Calculated properties

Formula  Space group  Case  expt.  Method  Remark  Result
SnHfSe4  P-3m1  -  -  PBE+D3(BJ)  -  ΔH_f -0.84 eV atom⁻¹
InYS2Cl2  -  isolated sheet  -  RPBE  doubtful  conduction band minimum below the vacuum level 4.05 eV
RbF  -  isolated sheet  -  r²SCAN  doubtful  hole eff. mass (directional harmonic avg.) 1.910 m0
GeSiO4  P6_3  external pressure of 3 GPa  -  r²SCAN  -  m_e* 0.53 m0
Al2Ga2SbAs3  R3m  -  -  GGA-PBE  -  crystallographic density D_x 4.464 g/cm³; mean nearest-neighbor separation 2.505 Å; lattice constant a 4.141 Å; unit-cell edge length c 40.57 Å; average distance from the Sb site to its 4 nearest neighbors 2.618 Å
CoLaO3  Imma  -  CoLaO3 (phase not stated): saturation moment per atom = 0.14 μB (film, 10 K, epitaxially strained on LSAT(111))  r²SCAN  -  total magnetic moment per atom 0.40 Bohr magnetons per atom
Ga2PAs  Cmm2  -2% axial strain in the [100] direction  -  DFT-LDA  -  hole eff. mass (directional harmonic avg.) 0.140 m0
SnPtMgLi  F-43m  -  volume = 16.36 Å³/atom (diffraction)  GGA-PBEsol  -  cell volume per atom 16.5 Å^3/atom
Zn2CdMgS4  Amm2  -  -  GGA-PBEsol  without LO-TO splitting  maximum zone-center phonon frequency (no LO-TO splitting) 349 cm⁻¹
4H-SiC  P63mc  -0.5% biaxial strain in the (10-10) plane  unstrained SiC (24-layer polytype, R3m): volume = 10.37 Å³/atom (diffraction)  GGA-PBEsol  -  cell volume per atom 10.3 Å^3/atom
2H-Ag  -  hexagonal close-packed starting structure  -  SCAN  doubtful: it includes the strain energy of another functional's geometry  relative total energy (P63/mmc phase taken as zero) 1.24 meV per atom
BAl3Sb4  P-4m2  -  -  PET-MAD-S 1.6 (machine-learned potential)  -  cell volume per atom 26.4 Å^3/atom
AlInN2  P3m1  +1% axial strain in the [0001] direction  -  DFT-LDA  -  cell volume per atom 12.6 Å^3/atom
GeSi2O6  C222  biaxial ε_∥ = -0.5%, (001) plane  -  GGA-PBEsol  -  m_e* 0.66 m0
Al2BiLaO6  I-42m  -  -  GGA-PBEsol  doubtful  hole eff. mass (directional harmonic avg.) 1.311 m0
NbTiO4  Cmmm  -  -  DFT-LDA  doubtful: it includes the strain energy of another functional's geometry  ΔH_f -3.12 eV atom⁻¹
GeS  F-43m  -  GeS (Pnma): volume = 20.54 Å³/atom (diffraction)  rev-vdW-DF2  -  cell volume per atom 27.8 Å^3/atom
HfGeSiTe6  P2  -  -  GGA-PBE  -  Te-site bond distance averaged over the first neighbor shell 2.630 Å
MoBaP2O8  C2/m  -1% axial strain in the [001] direction  -  GGA-PBEsol  -  maximum first-shell bond length around barium 3.154 Å; mean transverse normal strain 0.263 %
PbCu6O5  I4mm  -  -  MACE-MPA-0 (machine-learned potential)  -  cell volume per atom 12.7 Å^3/atom
Al2PdRu  P4/mmm  -  -  SevenNet-0 (machine-learned potential)  -  cell volume per atom 14.0 Å^3/atom
Si3Sb4  Fd-3m  -  -  GGA-PBEsol  -  ΔH_f 0.35 eV atom⁻¹
Au2Se2Te  -  isolated sheet  -  DFT-LDA  doubtful  workfunction 4.98 eV
InS  -  sheet, +1% biaxial strain in its plane  -  DFT-LDA  -  calculated bandgap 1.90 eV